Task: estimate the MACE-MPA-0+D3(BJ) (machine-learned potential) result for ZrS2 in P21/c (+2.4% biaxial strain in the (001) plane).
Answer: atomic volume 19.8 Å^3/atom

Task: estimate the SevenNet-0 (machine-learned potential) result for Mg6GaSn in P4/mmm.
Answer: atomic volume 21.7 Å^3/atom

Q: What does PBE give for orthorhombic HfZrN2 in Pmma ((010) biaxial strain, ε = -2.4%)?
A: The atomic volume is 11.5 Å^3/atom.

Task: estimate the PBEsol result for tetragonal Sn2FeNbO6 in P4/mmm (pressurized to 1.5 GPa).
Answer: atomic volume 11.9 Å^3/atom

Task: estimate the PBE result for orthorhombic HfWO5 in Pmn21.
Answer: atomic volume 14.5 Å^3/atom

Q: What does PBEsol give for orthorhombic Ag5CuBi2 in Pmm2?
A: The atomic volume is 19.2 Å^3/atom.

Task: estimate the PBE+U result for tetragonal FeSbO4 in I41md.
Answer: atomic volume 11.5 Å^3/atom

As measured, SiC (P63mc) has a volume of 10.36 Å³/atom (6-layer polytype, diffraction).
Task: estimate the r2SCAN result for 6H-SiC in P63mc.
Answer: atomic volume 10.3 Å^3/atom

Task: estimate the CHGNet 0.3.0 (machine-learned potential) result for hexagonal KMo3Se3 in P63/m.
Answer: atomic volume 24.5 Å^3/atom

Q: What does rigid-ion Morse (force field) give for tetragonal MgZn3O4 in I-42m ((100) biaxial strain, ε = +1.5%)?
A: The atomic volume is 11.8 Å^3/atom.

Q: What does PBE give for WMoRhCo in Pmmm (at 7.5 GPa)?
A: The atomic volume is 13.6 Å^3/atom.

Task: estimate the SevenNet-0 (machine-learned potential) result for monoclinic Cu2InAlO4 in C2/m.
Answer: atomic volume 12.3 Å^3/atom

Q: What does PBEsol give for Rb2AuAlF6 in Fm-3m?
A: The atomic volume is 15.7 Å^3/atom.

In the lab, CuSe (P63/mmc) shows a volume of 19.31 Å³/atom (diffraction).
Task: estimate the WC result for klockmannite CuSe.
Answer: atomic volume 20.1 Å^3/atom

Measurements on unstrained LaAlO3 (Pm-3m) find a volume of 11.11 Å³/atom (diffraction).
Q: What does PBE give for cubic LaAlO3 in Pm-3m (+2% uniaxial strain along [110])?
A: The atomic volume is 11.2 Å^3/atom.

Task: estimate the PBE+D2 result for rhombohedral SnGeTe2 in R-3m.
Answer: atomic volume 28.3 Å^3/atom